Compound & Symmetry & Case & Functional & Result & experiment \\
\hline
SrCu₂Ga₂ & P4/nmm & - & MACE-MPA-0 (machine-learned potential) & shear modulus (Hill average) 11.53 GPa; Young's modulus (Hill average) 32.35 GPa; elastic constant C11 98.06 GPa; elastic constant C12 20.44 GPa; elastic constant C13 46.73 GPa; elastic constant C33 78.35 GPa & - \\
AgGa₃AsPSe₂ & P1 & - & PET-OMAD-S (machine-learned potential) & shear modulus (Hill average) 27.89 GPa; Young's modulus (Hill average) 72.91 GPa; highest zone-centre vibration of the computed cell 361.5 cm⁻¹; energy relative to the Pmm2 order -1.280 meV/atom; Poisson's ratio (Hill average) 0.307; longitudinal speed of sound in a polycrystal 4.354 km/s & - \\
KScTe₂ & R3̄m & on the lattice of RbScTe2 & DFT-r2SCAN & shear modulus (Hill average) 17.84 GPa; Young's modulus (Hill average) 43.54 GPa; elastic constant C11 56.70 GPa; elastic constant C12 14.44 GPa; elastic constant C13 11.61 GPa & - \\
TaRuCoPt & Pmmm & - & SevenNet-0 (machine-learned potential) & shear modulus (Hill average) 69.10 GPa; Young's modulus (Hill average) 189.9 GPa; Poisson's ratio (Hill average) 0.374; longitudinal speed of sound in a polycrystal 4.718 km/s; transverse speed of sound in a polycrystal 2.114 km/s; elastic Debye temperature 291.9 K & - \\
Nb₂In & I4/mmm & - & PET-OMAD-S (machine-learned potential) & shear modulus (Hill average) 46.09 GPa; Young's modulus (Hill average) 124.0 GPa; elastic constant C11 177.6 GPa; elastic constant C12 150.5 GPa; elastic constant C13 93.73 GPa; elastic constant C33 182.4 GPa & - \\
Sr₂UZnO₆ & Fm3̄m & - & DFT-PBEsol & shear modulus (Hill average) 47.42 GPa; Young's modulus (Hill average) 126.7 GPa; elastic constant C11 198.7 GPa; elastic constant C12 93.36 GPa; elastic constant C44 44.21 GPa & - \\
Ga₂BP₂As & I4̄m2 & - & DFT-PBEsol & shear modulus (Hill average) 60.88 GPa; Young's modulus (Hill average) 151.2 GPa; elastic constant C11 185.0 GPa; elastic constant C12 37.02 GPa; elastic constant C13 65.32 GPa & - \\
Mg₂SnCdS₄ & C2/m & on the lattice of Mg2SnCdSe4 & PET-MAD-S 1.6 (machine-learned potential) & shear modulus (Hill average) 22.67 GPa; Young's modulus (Hill average) 56.67 GPa; Poisson's ratio (Hill average) 0.250; longitudinal speed of sound in a polycrystal 4.283 km/s; transverse speed of sound in a polycrystal 2.474 km/s; elastic Debye temperature 288.1 K & - \\
Ga3AlP3As & Pmm2 & - & DFT-PBEsol & shear modulus (Hill average) 48.72 GPa; Young's modulus (Hill average) 121.8 GPa; Poisson's ratio (Hill average) 0.250; Vickers hardness (empirical estimate) 7.357 GPa; longitudinal speed of sound in a polycrystal 6.021 km/s & - \\
TaPd₂Au & R3̄m & - & PET-MAD-S 1.6 (machine-learned potential) & shear modulus (Hill average) 31.69 GPa; Young's modulus (Hill average) 88.55 GPa; elastic constant C11 180.5 GPa; elastic constant C12 122.5 GPa; elastic constant C13 115.2 GPa; elastic constant C33 229.2 GPa & - \\
zincblende magnesium selenide & - & - & DFT-r2SCAN & shear modulus (Hill average) 17.91 GPa; Young's modulus (Hill average) 47.80 GPa; elastic constant C11 61.49 GPa; elastic constant C12 41.48 GPa; elastic constant C44 26.43 GPa & - \\
ordered In₀.₅Ga₀.₅Sb & P4̄m2 & - & PET-OMat-S (machine-learned potential) & shear modulus (Hill average) 17.72 GPa; Young's modulus (Hill average) 47.43 GPa; Poisson's ratio (Hill average) 0.338; longitudinal speed of sound in a polycrystal 3.288 km/s; transverse speed of sound in a polycrystal 1.625 km/s; elastic Debye temperature 182.2 K & - \\
MgY₂SnO₆ & P6̄m2 & - & MACE-MPA-0 (machine-learned potential) & shear modulus (Hill average) 54.16 GPa; Young's modulus (Hill average) 144.0 GPa; elastic constant C11 204.8 GPa; elastic constant C12 124.9 GPa; elastic constant C13 97.26 GPa; elastic constant C33 218.1 GPa & - \\
RbMg₄PAs₂ & P4/mmm & - & DFT (LDA) & shear modulus (Hill average) 19.33 GPa; Young's modulus (Hill average) 48.45 GPa; elastic constant C11 91.57 GPa; elastic constant C12 16.26 GPa; elastic constant C13 11.73 GPa & - \\
Cd2Hg4S3Se3 & P3m1 & - & Stillinger-Weber (force field) & shear modulus (Hill average) 25.47 GPa; Young's modulus (Hill average) 66.85 GPa; elastic constant C11 96.30 GPa; elastic constant C12 44.08 GPa; elastic constant C13 38.82 GPa; elastic constant C33 98.49 GPa & - \\
Hg₅ZnSTe₅ & P3m1 & - & DFT-PBEsol & shear modulus (Hill average) 14.36 GPa; Young's modulus (Hill average) 38.87 GPa; elastic constant C11 62.90 GPa; elastic constant C12 36.76 GPa; elastic constant C13 30.01 GPa; elastic constant C33 79.71 GPa & - \\
ZrFeRhGa & F4̄3m & - & MACE-MPA-0 (machine-learned potential) & shear modulus (Hill average) 64.69 GPa; Young's modulus (Hill average) 171.2 GPa; elastic constant C11 219.6 GPa; elastic constant C12 132.9 GPa; elastic constant C44 84.66 GPa; Poisson's ratio (Hill average) 0.324 & - \\
Si3C2Ge & Cm & - & SevenNet-l3i5 (machine-learned potential) & shear modulus (Hill average) 53.80 GPa; Young's modulus (Hill average) 139.2 GPa; Poisson's ratio (Hill average) 0.294; Vickers hardness (empirical estimate) 8.123 GPa; longitudinal speed of sound in a polycrystal 7.088 km/s; transverse speed of sound in a polycrystal 3.828 km/s & - \\
PbIr₂S₆ & P3̄1m & - & SevenNet-l3i5 (machine-learned potential) & shear modulus (Hill average) 10.67 GPa; Young's modulus (Hill average) 30.01 GPa; elastic constant C11 100.7 GPa; elastic constant C12 86.59 GPa; elastic constant C13 41.88 GPa; elastic constant C33 42.17 GPa & - \\
ordered Sr₀.₅Ca₀.₅SnO₃ & Pmn2₁ & - & SevenNet-0 (machine-learned potential) & shear modulus (Hill average) 72.36 GPa; Young's modulus (Hill average) 185.9 GPa; Poisson's ratio (Hill average) 0.285; longitudinal speed of sound in a polycrystal 6.474 km/s; transverse speed of sound in a polycrystal 3.551 km/s; elastic Debye temperature 496.9 K & - \\
Hf₃TaSn₂ & P3̄m1 & - & PET-OMAD-S (machine-learned potential) & shear modulus (Hill average) 37.77 GPa; Young's modulus (Hill average) 103.2 GPa; elastic constant C11 205.9 GPa; elastic constant C12 115.3 GPa; elastic constant C13 66.78 GPa; elastic constant C33 249.6 GPa & - \\
Ca₃In₂As₄ & C2/m & - & DFT-PBEsol & shear modulus (Hill average) 21.33 GPa; Young's modulus (Hill average) 55.38 GPa; Poisson's ratio (Hill average) 0.298; longitudinal speed of sound in a polycrystal 3.907 km/s; transverse speed of sound in a polycrystal 2.095 km/s; elastic Debye temperature 239.3 K & - \\
MgIn2SnN4 & I-42m & - & PET-OMat-S (machine-learned potential) & shear modulus (Hill average) 59.48 GPa; Young's modulus (Hill average) 152.8 GPa; elastic constant C11 164.7 GPa; elastic constant C12 93.62 GPa; elastic constant C13 95.99 GPa; elastic constant C33 164.6 GPa & - \\
La2Pt3Zn3 & Amm2 & - & MACE-MPA-0 (machine-learned potential) & shear modulus (Hill average) 23.04 GPa; Young's modulus (Hill average) 62.80 GPa; Poisson's ratio (Hill average) 0.363; longitudinal speed of sound in a polycrystal 3.175 km/s; transverse speed of sound in a polycrystal 1.473 km/s; elastic Debye temperature 179.8 K & - \\
B₅P₂AsSb₂ & Imm2 & - & PET-OMAD-S (machine-learned potential) & shear modulus (Hill average) 94.76 GPa; Young's modulus (Hill average) 229.0 GPa; Poisson's ratio (Hill average) 0.208; Vickers hardness (empirical estimate) 14.31 GPa; longitudinal speed of sound in a polycrystal 7.126 km/s; transverse speed of sound in a polycrystal 4.326 km/s & - \\
ordered Ba₀.₅Ca₀.₅CuAs & P3̄m1 & - & PET-OMAD-S (machine-learned potential) & shear modulus (Hill average) 40.11 GPa; Young's modulus (Hill average) 98.63 GPa; elastic constant C11 138.8 GPa; elastic constant C12 36.92 GPa; elastic constant C13 34.23 GPa; elastic constant C33 78.67 GPa & - \\
CsCl-type AgLa & Pm3̄m & - & PET-MAD-S 1.6 (machine-learned potential) & shear modulus (Hill average) 8.32 GPa; Young's modulus (Hill average) 23.67 GPa; elastic constant C11 55.03 GPa; elastic constant C12 49.35 GPa; elastic constant C44 16.44 GPa; Poisson's ratio (Hill average) 0.423 & C11 = 60.3 GPa (270 K, elastic constant measurement), C12 = 43.2 GPa (270 K, elastic constant measurement), C44 = 20.9 GPa (270 K, elastic constant measurement) \\
Fe₃Co₃Ni & Fmm2 & - & MACE-MPA-0 (machine-learned potential) & shear modulus (Hill average) 53.24 GPa; Young's modulus (Hill average) 146.6 GPa; Poisson's ratio (Hill average) 0.377; longitudinal speed of sound in a polycrystal 5.686 km/s; transverse speed of sound in a polycrystal 2.529 km/s; elastic Debye temperature 376.6 K & - \\
Ca4Ga6O12S & I-43m & - & SevenNet-l3i5+D3(BJ) (machine-learned potential) & shear modulus (Hill average) 22.11 GPa; Young's modulus (Hill average) 61.06 GPa; elastic constant C11 106.5 GPa; elastic constant C12 74.94 GPa; elastic constant C44 27.73 GPa; Poisson's ratio (Hill average) 0.381 & - \\
strontium indium oxide & I4/mmm & - & MACE-MPA-0+D3(BJ) (machine-learned potential) & shear modulus (Hill average) 43.50 GPa; Young's modulus (Hill average) 115.3 GPa; elastic constant C11 182.1 GPa; elastic constant C12 31.06 GPa; elastic constant C13 78.79 GPa; elastic constant C33 304.0 GPa & - \\
AgCuBi & I4/mmm & - & PET-MAD-S 1.6 (machine-learned potential) & shear modulus (Hill average) 18.38 GPa; Young's modulus (Hill average) 50.87 GPa; elastic constant C11 101.1 GPa; elastic constant C12 52.93 GPa; elastic constant C13 60.62 GPa; elastic constant C33 109.1 GPa & - \\
ordered BaIn₀.₅Al₀.₅ & R3m & - & PET-OMat-S (machine-learned potential) & shear modulus (Hill average) 6.05 GPa; Young's modulus (Hill average) 14.60 GPa; elastic constant C11 49.35 GPa; elastic constant C12 11.69 GPa; elastic constant C13 -0.21 GPa; elastic constant C33 3.07 GPa & - \\